DFT results

Q: What does DFT-PBEsol give for YCuP₂ in I4̄m2, tetragonal?
A: The volume is 17 Å³ per atom.
Measurements on YCuP2 (Cmme) find a volume of 17.13 Å³/atom (diffraction).